DFT results

Crystal & Symmetry & Case & Functional & Remark & Computed VBM–CBM gap [eV] & experiment \\
\hline
NaCl-type SnTe & - & -0.8% uniaxial strain along [001] & HSE & - & 0.20 & unstrained SnTe (Fm-3m): band gap = 0.2 eV \\
ordered Mg$_{0.5}$Zn$_{0.5}$SnSb$_2$ & I-4 & - & HSE & - & 0.68 & - \\
SbGaO$_3$ & P4mm & - & DD-RSH-CAM & - & 2.49 & - \\
Sr$_2$Al$_2$O$_5$ & Immm & - & HSE & - & 3.80 & - \\
Ta$_2$WN$_3$ & P3 & -1.5% biaxial strain in the (0001) plane & r2SCAN+rVV10 & - & 0.00 & - \\
FeRhAl$_2$ & P4/mmm & - & GGA-PBEsol & - & 0.00 & - \\
MgZrIn & P4/nmm & - & HSE & - & 0.00 & - \\
Mg$_2$PN$_3$ & Cmc2$_1$ & - & SCAN & - & 4.31 & band gap = 5.0 eV (powder, diffuse reflectance) \\
C13H10N4Se5 & C2 & - & rVV10 & doubtful: the cells may differ in a second way, such as a distortion that only some of them made, so their differences needn't come from the stated change & 0.63 & - \\
Sr$_2$AsCl & R-3m & - & HSE & - & 2.05 & - \\
ordered Sr$_5$N$_2$Se$_{0.5}$S$_{1.5}$ & P1 & -3% biaxial strain in the (010) plane, other dimensions held & r²SCAN & - & 1.17 & - \\
C$_{12}$H$_4$N$_2$S$_2$ & P-1 & - & r²SCAN & - & 0.51 & - \\
LaAuSbBi & Pmm2 & -2% uniaxial strain along [001] & vdW-DF-C09 & - & 0.00 & - \\
Sr$_3$WO$_6$ & C2/m & +2% biaxial strain in the (010) plane & r2SCAN0 & - & 5.43 & - \\
Cu4S3 & I41/amd & - & GGA-PBEsol & - & 0.00 & - \\
MgLiCuSiSTe3 & P1 & - & AM05 & - & 1.19 & - \\
HfSiO$_4$ & Cmmm & - & HSE & - & 3.56 & HfSiO4 (amorphous): band gap = 6.0 eV \\
AuCl3 & P21/c & at 2 GPa & GW (G0W0 from r2SCAN) & - & 2.88 & - \\
Ag$_8$Sn$_2$Sb & C2/m & - & MS0 & - & 0.00 & - \\
C$_{12}$H$_{14}$Cl$_4$N$_4$O$_2$Pt & P-1 & at 1.5 GPa & HSE06+D3(BJ) & - & 2.77 & - \\
Ag$_2$Ga$_3$Sn & C2/m & - & optB88-vdW & - & 0.00 & - \\
Ni2ZrSnO6 & R3 & spins ferromagnetic & sX-LDA & - & 4.92 & - \\
RbLiPtF$_6$ & P312 & - & HSE & - & 5.02 & - \\
Sr$_2$GeS$_4$ & P2$_1$/m & - & TASK & - & 3.61 & - \\